DFT results

TaMnIrAl (#216), under uniaxial strain of +1.5% in the [111] direction | MACE-MPA-0 (machine-learned potential) (remark: without LO-TO splitting) | highest phonon wavenumber at q = 0 (without LO–TO splitting) 295 cm^-1
Ti2Mo2Se5Te3 (#156), in the W2Mo2Se5Te3 lattice | r²SCAN+rVV10 | average nearest-neighbor distance ⟨d_NN⟩ 2.578 Å | mean distance d_avg of the 6 nearest atoms from the Ti site 2.632 Å
IrSi (P21/c) | r²SCAN+SOC | density of states within about 0.2 eV of the Fermi energy 0.091 states/eV per atom
GeGaAsSe (P3m1) | r²SCAN+D3(BJ) | direction-averaged hole mass m_h (harmonic mean) 0.274 m₀
PdPt2Sb2 (#166), under uniaxial strain of +1% in the [1-100] direction | PET-OMat-S (machine-learned potential) (remark: without LO-TO splitting) | highest phonon wavenumber at q = 0 (without LO–TO splitting) 171 cm^-1
MoW3O12 (Pm), +0.8% biaxial strain in the (001) plane | PET-MAD-S 1.6 (machine-learned potential) | total energy per atom referenced to zero strain 1.365 meV/atom | average of the two in-plane principal stresses (tension taken as positive) 1.980 GPa
L12 Ni3Sn (Pm-3m) | LDA | average volume per atom 12.1 Å³/atom [experiment: volume 13.03 Å³/atom (diffraction)]
Ag2In2Se3S (#6), uniaxial strain ∥ [010]: +2%, transverse dimensions constant | PBEsol | frequency of the lowest Γ-point optical mode (negative values denote imaginary frequencies) 24.63 cm^-1
Ca4H5F3 (#215) | MS2 (remark: doubtful) | direction-averaged hole mass m_h (harmonic mean) 1.641 m₀
BaAl2SiSe6 (#1) | SOGGA11 | calculated band gap E_g 2.52 eV
TiSi2C3 (#156), (10-10)-plane biaxial strain: +1% | r2SCAN (remark: without LO-TO splitting) | highest phonon wavenumber at q = 0 (without LO–TO splitting) 814 cm^-1
NiIn4Cu2 (#139) | SevenNet-0 (machine-learned potential) (remark: without LO-TO splitting) | highest phonon wavenumber at q = 0 (without LO–TO splitting) 197 cm^-1